{"formula": "AgBiTeSe", "sg": "R3m", "xc": "r²SCAN+rVV10", "density [g/cm³]": 8.16, "energy above competing phases [meV/atom]": 24, "cohesive energy [eV/atom]": 2.98}
{"formula": "AgGaO2", "sg": "I-42d", "xc": "hybrid DFT (HSE06)", "calculated band gap [eV]": 1.61, "experiment": "AgGaO2 (R-3m): optical gap = 2.4 eV (powder, optical onset)"}
{"formula": "Ti4Mo2Fe7", "sg": "R-3m", "case": "(10-14) surface", "xc": "DFT (r2SCAN)", "work function [eV]": 3.71}
{"formula": "CuVF4", "sg": "P-1", "xc": "r²SCAN+U", "calculated least direct gap [eV]": 0.30}
{"formula": "Ba2Ge2Bi", "sg": "P63/mmc", "xc": "DFT (r2SCAN)", "density [g/cm³]": 6.22, "energy above competing phases [meV/atom]": 164, "cohesive energy [eV/atom]": 3.48, "states at Fermi level [per eV per atom]": 0.42}
{"formula": "Co2ZrSe3", "sg": "R-3m", "xc": "r²SCAN+rVV10", "largest atomic moment [μB]": 1.55, "magnetisation [T]": 0.00, "size of the spin polarisation at Fermi level [%]": 0.00, "lead of parallel spins over the best other order [meV per magnetic atom]": -91}
{"formula": "Zn2GaSbN4", "sg": "I-4", "xc": "DFT (r2SCAN)", "bulk modulus [GPa]": 164}
{"formula": "SrSc12S19", "sg": "P63/mmc", "case": "(0001) surface", "xc": "DFT (r2SCAN)", "surface energy [J/m2]": 0.64}
{"formula": "Mn2Fe2OsF15", "sg": "P21/c", "xc": "r²SCAN+U", "formation energy [eV/atom]": -2.53}
{"formula": "MnCoB", "sg": "Fmmm", "case": "double counting: fixed, bands: pbesol, kelvin: 600", "xc": "PBEsol+DMFT at 600 K with a fixed double counting, paramagnetic", "paramagnet's gap by DMFT [eV]": 0.0, "mass enhancement by DMFT": 2.24, "electronic heat capacity coefficient γ by DMFT, per formula unit [mJ/(mol K²)]": 29.7, "paramagnet's largest lasting local moment along one axis by DMFT [μB]": 1.20, "largest instantaneous local moment along one axis by DMFT [μB]": 2.28}
{"formula": "Bi8IrO15", "sg": "Cm", "xc": "DFT (r2SCAN)", "volume [Å³/atom]": 15.8}
{"formula": "LiAgAl2S4", "sg": "Pc", "xc": "r²SCANh", "calculated least direct gap [eV]": 4.28, "calculated band gap with spin-orbit coupling [eV]": 4.05, "density [g/cm³]": 3.00, "energy above competing phases [meV/atom]": 0}
{"formula": "YFe3", "sg": "R-3m", "xc": "DFT (r2SCAN)", "shear modulus [GPa]": 55, "Young's modulus [GPa]": 142}
{"formula": "FeGa2Sn", "sg": "P-1", "xc": "DFT (r2SCAN)", "volume [Å³/atom]": 19.1}
{"formula": "Ba4TiTa3O12", "sg": "P4/mmm", "case": "plane: (0 0 1), along: 1 0 0", "xc": "DFT (r2SCAN)", "ideal shear strength of the (001) planes along a [GPa]": 29.4, "shear strain at the peak stress [%]": 32}
{"formula": "HgZn2Te3", "sg": "Cc", "xc": "r²SCAN+rVV10", "formation energy [eV/atom]": -0.41}
{"formula": "NiPd6B", "sg": "R-3", "xc": "DFT (r2SCAN)", "density [g/cm³]": 10.68, "cohesive energy [eV/atom]": 4.56, "states at Fermi level [per eV per atom]": 0.50}
{"formula": "MgSiO3", "sg": "C2/m", "xc": "hybrid DFT (HSE06)", "calculated least direct gap [eV]": 6.35, "experiment": "MgSiO3 (enstatite, Pbca): band gap = 8.8 eV (300 K, normal-incidence specular reflectance)"}
{"formula": "La2TiWS6", "sg": "P-1", "xc": "r²SCAN+rVV10", "volume [Å³/atom]": 21.6}
{"formula": "NbMoO4", "sg": "Cmmm", "xc": "r²SCAN+U", "largest atomic moment [μB]": 1.70, "magnetisation [T]": 0.00, "lead of parallel spins over the best other order [meV per magnetic atom]": -69}
{"formula": "Ba2HF3", "sg": "Pn-3m", "xc": "G0W0 with the Bethe-Salpeter equation (from r²SCAN)", "energy of the lowest direct exciton by G0W0 and the Bethe-Salpeter equation [eV]": 5.13}
{"formula": "Ti5NiN", "sg": "Pnma", "xc": "DFT (r2SCAN)", "formation energy [eV/atom]": -0.69}
{"formula": "stishovite (SiO2)", "xc": "diffusion Monte Carlo on cohesion (with LDA's fixed nodes, against r²SCAN)", "correction by diffusion Monte Carlo to the cohesive energy [eV per atom]": 0.04}
{"formula": "Mg3TaO5", "sg": "P21/m", "xc": "DFT (r2SCAN)", "volume [Å³/atom]": 10.3}
{"formula": "Fe3Ga5O12", "sg": "P-3m1", "xc": "DFT (r2SCAN)", "gain of a spin spiral over the lowest collinear order [meV per magnetic atom]": 10.3, "twist of the spin spiral [° per nm]": 759, "period of the spin spiral [Å]": 5, "angle from collinear of the spiral's nearest spins that turn [°]": 60}
{"formula": "Pr4Co3O10", "sg": "P21/c", "xc": "r²SCAN+U", "density [g/cm³]": 7.14, "energy above competing phases [meV/atom]": 7, "states at Fermi level [per eV per atom]": 0.11}
{"formula": "Lu2SiBr2", "sg": "P-3m1", "xc": "r²SCAN+D4", "magnetic moment [μB/atom]": 0.00}
{"formula": "SrCuZnF7", "sg": "P21/c", "xc": "hybrid DFT (HSE06)", "magnetic moment [μB/atom]": 0.00}
{"formula": "Zn3SeS2", "sg": "P31", "xc": "r²SCAN+rVV10", "formation energy [eV/atom]": -0.92}
{"formula": "PdSi6", "sg": "C2/m", "xc": "DFT (r2SCAN)", "volume [Å³/atom]": 19.3}
{"formula": "CuAu5Se3", "sg": "P-3m1", "xc": "r²SCAN+rVV10", "magnetic moment [μB/atom]": 0.00}
{"formula": "ScCr2Nb3N6", "sg": "P63/mcm", "xc": "DFT (r2SCAN)", "shear modulus [GPa]": 203.5, "Young's modulus [GPa]": 496}